Simulation summary

Sn3CuZr5 (space group P63/mcm), -1% uniaxial strain along [11-20] by DFT-PBEsol => average DOS within approximately ±0.4 eV of the Fermi level 0.750 states/eV per atom, elastic strain energy 1.443 meV/atom, longitudinal stress in uniaxial tension (+) or compression (−) -2.031 GPa
WMoSrBaO8 (space group I-4) by BLYP (remark: doubtful) => me* 2.65 m₀
monoclinic AlNbO4 (space group C2/m) by PET-OMAD-S (machine-learned potential) => atomic volume 12 A^3/atom
Ge2SeTe (space group R-3m) by HSE06@PBE => calculated energy gap 0.5 eV
SiGe (space group P-3m1), -4.5% uniaxial strain along [0001], other dimensions held by DFT-PBEsol (remark: without LO-TO splitting) => highest optical phonon frequency at Γ 509 cm-1; vs observed: Si0.5Ge0.5 (diamond-type random alloy, Fd-3m): highest zone-centre phonon = 490 cm⁻¹ (film, 300 K, Raman scattering)
ZnCd3Cl8, ultrathin sheet by RPBE => E_vac − E_CBM 3.2 eV
V4ZrN5 (space group Immm), +2.4% uniaxial strain along [100], other dimensions held by DFT-PBEsol (remark: doubtful) => elastic strain energy 7.726 meV/atom
W3MoTe8 (space group P-6m2), -2.4% uniaxial strain along [11-20] by rev-vdW-DF2 => calculated energy gap 0.7 eV